We ran rev-vdW-DF2 on BiN₂F₅ (#71) (+3% biaxial strain in the (100) plane) and found that its calculated lowest direct band-gap energy E_dir is 2.174 eV.
We ran DFT-PBEsol on Pt₂Co₄Pd (#160) and found that its density is 13.72 g cm⁻³, its average nearest-neighbor distance is 2.524 Å, its a is 2.640 Å, its c lattice constant is 44.06 Å and its average distance from the Pt site to its 12 nearest neighbors is 2.691 Å.
When hexagonal ZrO (P-62m) (at 20 GPa) is calculated with TPSS, the V/N is 11.9 Å^3/atom. Measurements on ZrO (Fm-3m) at ambient pressure find a volume of 12.33 Å³/atom (diffraction).
When Ag3TlGa2S6 (I-4) is calculated with DFT-r2SCAN, the hole effective mass (harmonic mean over directions) is 0.408 m_0, the shear modulus (VRH average) is 17.35 GPa, the aggregate Young's modulus Y (VRH) is 47.63 GPa, the single-crystal elastic constant C11 is 79.01 GPa and the single-crystal elastic constant C12 is 55.70 GPa.
When Sc3Mn2Pd (P4/mmm) is calculated with DFT-r2SCAN, the electronic density of states near the Fermi level (within about 0.2 eV) is 0.937 states/eV per atom, the spin polarization near the Fermi level is -44.84 % and the maximum spin magnetic moment on a single atom is 3.062 μ_B.
We ran TASK on β-gallium monoselenide (-0.5% uniaxial strain along [0001]) and found that its energy at which optical absorption first reaches 10 per micrometre is 3.852 eV, its R(589 nm) is 19.99 %, its n(589 nm) is 2.617, its optical constant k at λ = 589 nm is 0.000, its n(193 nm) is 1.835 and its optical constant k at λ = 193 nm is 1.870. In experiments on unstrained GaSe (phase not stated), the refractive index is 3 (at 514 nm, coarsely rounded value).
When Cd2Hg2ZnSe3S2 (Cm) is calculated with TPSSh, the calculated bandgap is 0.81 eV.
When Ga₂STe₂ (#44) (+0.75% biaxial strain in the (100) plane) is calculated with DFT-r2SCAN, the V/N is 29.6 Å^3/atom.
When lithium bismuthate (#161) is calculated with DFT-PBEsol, the electron effective mass is 0.49 m_0.
We ran EAM (force field) on MoFe₂Pt₃ (#123) (-0.8% biaxial strain in the (001) plane) and found that its V/N is 13.8 Å^3/atom.
When Li₂Ta₂SeTe₃ (#156) (at 2 GPa) is calculated with DFT-PBEsol, the V/N is 20.2 Å^3/atom.
When PuRh₃ (#221) (+2.4% biaxial strain in the (111) plane) is calculated with r2SCAN+SOC, the V/N is 16.1 Å^3/atom. When unstrained PuRh3 (Pm-3m) is measured, the volume is 16.11 Å³/atom (diffraction).